Calculated properties

Q: What does PBEsol give for a (100) film of GeSiN2O (film thickness ~10 Å, plane indexed on the ordered lattice, P replacing the outermost N atoms)?
A: The valence band maximum below the vacuum level is 5.72 eV.

Task: estimate the r2SCAN result for O_i⁰ in Ga5ScN6 (R3, no. 146) (periodic cell with 24 atoms).
Answer: computed maximum gap around the Fermi energy 2.379 eV and computed energy of the lowest unoccupied state relative to the highest occupied state 2.379 eV

Task: estimate the PBEsol result for the (100) facet of epsilon-Cu3Sn (Pmmn, no. 59) (4.3 Å thick film).
Answer: surface energy per unit area 1.09 J/m2

Q: What does PBE give for a neutral H interstitial in ZnO (F-43m) (32-atom cell, O-rich) (remark: doubtful)?
A: The formation enthalpy is 0.98 eV.

Q: What does PBE+D3(BJ) give for Mo_W in NbWSSe3 (P3m1, no. 156) (1 out of 4) (remark: doubtful)?
A: The density of states N(E) averaged over approximately EF ± 0.4 eV is 0.413 states/eV per atom.

Q: What does PBE give for Ti_Si⁰ in Ti3Co3GeSi2 (P31m, no. 157) (periodic cell with 27 atoms)?
A: The average nearest-neighbor outward relaxation at the defect site is 0.100 Å and the largest host-atom relaxation distance is 0.192 Å.

Q: What does HSE06@PBE give for the (010) facet of K4NaCl5 (Immm, no. 71) (9.2 Å thick film)?
A: The electron affinity χ is 1.07 eV.

Task: estimate the PBE result for Mo substituting for Ta (site 1 of 2) in LuScTa2O8 (P2) (1 in 4).
Answer: lattice parameter along the a axis 4.905 Å, unit-cell edge length b 5.734 Å, unit-cell parameter c 5.170 Å, average nearest-neighbor distance at the 6-coordinate dopant site 2.001 Å and per-atom volume change ΔV/V0 -0.513 %

Q: What does PBEsol give for the (101) surface of TeO2 (P43212) (8.1 Å film)?
A: The average nearest-neighbour interatomic distance is 1.913 Å, the distance between the top and bottom atomic planes of the slab is 6.871 Å and the smallest interatomic separation is 1.874 Å.

Q: What does PET-OMat-S (machine-learned potential) give for S_N in zinc-blende AlN (1 out of 27)?
A: The substitution energy E_sub is 2.05 eV.

Task: estimate the PBE result for a sheet of CrOBr.
Answer: max. atomic spin moment ms 2.441 μ_B

Q: What does PBEsol give for Cd_Ga in In2GaAlO6 (R3, no. 146) (1 out of 4)?
A: The total spin magnetic moment of the cell is 0.999 μ_B and the max. atomic spin moment ms is 0.094 μ_B.

Q: What does PBE give for LiIO3 (P6_3, no. 173)?
A: The lattice parameter along the a axis is 5.521 Å and the unit-cell parameter c is 5.279 Å.
In the lab, LiIO3 (P63) shows a = 5.481, c = 5.171 Å (α, single crystal).

Task: estimate the LDA result for P_O (next to 2 Ti) in Y3TiO6 (P-62m, no. 189) (P doping level: 16.7%).
Answer: density of states N(E) averaged over approximately EF ± 0.4 eV 0.010 states/eV per atom, total spin magnetic moment of the cell 0.000 μ_B and max. atomic spin moment ms 0.000 μ_B

Task: estimate the PBE+D3(BJ) result for Zr2S2SeTe (Pm) (remark: without LO-TO splitting).
Answer: ω_max(Γ) 305 cm^-1

Q: What does PBEsol give for the (10-10) facet of Pt2Al3 (P-3m1, no. 164) (7.3 Å thick film) (remark: doubtful: the k-mesh, or the interpolation on it, may be too coarse)?
A: The density of states N(E) averaged over approximately EF ± 0.2 eV is 0.274 states/eV per atom.

Task: estimate the PBE result for the (001) facet of WMo2Si6 (C222, no. 21) (13.2 Å thick film) (remark: doubtful: it includes the strain energy of another functional's geometry).
Answer: surface energy per unit area 1.93 J/m2

Q: What does SCAN give for a sheet of AlTe?
A: The valence band maximum below the vacuum level is 5.00 eV.

Q: What does r2SCAN give for Sn2S3Se (Pmc2_1, no. 26)?
A: The computed maximum gap around the Fermi energy is 0.982 eV and the computed energy of the lowest unoccupied state relative to the highest occupied state is 0.982 eV.

Task: estimate the optB88-vdW result for S_N in Zr2CN (R-3m, no. 166) (1 out of 7) (remark: doubtful: it includes the strain energy of another functional's geometry).
Answer: substitution energy E_sub 1.86 eV

Q: What does PET-OMAD-S+D3(BJ) (machine-learned potential) give for the (010) facet of Ga5As4Sb (Cm, no. 8) (8.1 Å thick film)?
A: The surface energy per unit area is 0.88 J/m2.

Task: estimate the PBE result for Ta5Si3 (Fmmm, no. 69).
Answer: lattice parameter along the a axis 9.273 Å, unit-cell edge length b 9.273 Å and unit-cell parameter c 11.94 Å

Task: estimate the PBE result for matlockite (PbFCl).
Answer: average volume per atom 21.4 Å³ per atom
Experiment gives it a volume of 20.40 Å³/atom (diffraction).

Q: What does PBEsol give for I_Se (next to 2 Sn and 1 Ti) in a sheet of ZrTiSnSe6 (I doping level: 5.56%) (remark: doubtful)?
A: The E_vac − EF is 5.43 eV.